DFT results

At the DFT-r2SCAN level, SnGe3 (R3m) (+4.5% shear strain between [0001] and [1-100]) shows a computed energy gap of 0.00 eV. According to DFT-PBEsol, TiSiO4 (titanium orthosilicate) (C2221, orthorhombic) (fixed GeSiO4 cell) has a computed energy gap of 4.01 eV. At the DFT-PBEsol level, ordered TiSi0.75Ge0.25 (Cmmm, orthorhombic) (+3.6% [010]/[001] shear strain) shows a computed energy gap of 0.00 eV. At the DFT-PBEsol level, GeSi2O6 (C222, orthorhombic) (-1.5% (001) biaxial strain) shows a computed energy gap of 4.58 eV. At the DFT-HSE06 level, HfGeSi2O8 (I-4m2, tetragonal) shows a computed energy gap of 3.25 eV. According to rSCAN, LiAl3 (P63/mmc, hexagonal) (fixed LiZn3 cell) has a computed energy gap of 0.00 eV. According to revPBE, an atomically thin sheet of BiCl3 (bismuth chloride) (uniaxially strained in-plane by +1.6%, normal to a shortest lattice vector) has a computed energy gap of 3.44 eV. According to PBE0@PBE, an atomically thin sheet of Bi2Te2Se (under an in-plane biaxial strain of +1.6%) has a computed energy gap of 1.79 eV. At the DFT-HSE06 level, Sr2ScNbO6 (P4/mmm) shows a computed energy gap of 1.99 eV. At the rSCAN level, BaSrZrHfO6 (Pmmm) (at 10 GPa) shows a computed energy gap of 4.07 eV. According to WC, CdCO3 (cadmium carbonate) (R-3c, rhombohedral) (fixed ZnCO3 cell) has a computed energy gap of 3.57 eV. When GaP0.5As0.5 (alloy, F-43m) is measured, the band gap is 2.0 eV (300 K). At the GW (G0W0@PBE) level, ordered GaP0.5As0.5 (P3m1, trigonal) shows a computed energy gap of 1.19 eV. According to DFT-PBE, Al3B3N5As (Cm, monoclinic) has a computed energy gap of 1.13 eV. According to DFT-r2SCAN, cubic perovskite CsHgF3 (Pm-3m) (-1.2% biaxial strain in the (001) plane) has a computed energy gap of 1.00 eV. At the HSE06@PBE level, ordered W0.5Mo0.5O2 (Cm, monoclinic) shows a computed energy gap of 1.59 eV. According to GW (G0W0@PBE), SnSiC2 (P-4m2) has a computed energy gap of 1.67 eV. At the DFT-r2SCAN level, Ba2SbTaO6 (Fm-3m, cubic) shows a computed energy gap of 2.02 eV. According to DFT-r2SCAN, PtNiSi2 (P4mm) (+3% uniaxial strain along [100], other dimensions held) has a computed energy gap of 0.00 eV. At the DFT-r2SCAN level, PtCoNi6 (R-3m, rhombohedral) shows a computed energy gap of 0.00 eV. According to HSE06@PBE, an atomically thin sheet of SnSSe has a computed energy gap of 1.63 eV. According to HSE06@PBE, Pb2LaTaO6 (R-3, rhombohedral) has a computed energy gap of 4.04 eV. According to RPBE, In3GaS4 (I-42m) has a computed energy gap of 0.23 eV. According to DFT-HSE06, CdHgSeTe (R3m, rhombohedral) (fixed MgHgSeTe cell) has a computed energy gap of 0.50 eV. As measured, unstrained In2Ge2O7 (C2/m) has a band gap of 4.43 eV. At the GLLB-SC level, In2Ge2O7 (Fd-3m) (-1% biaxial strain in the (110) plane) shows a computed energy gap of 3.47 eV.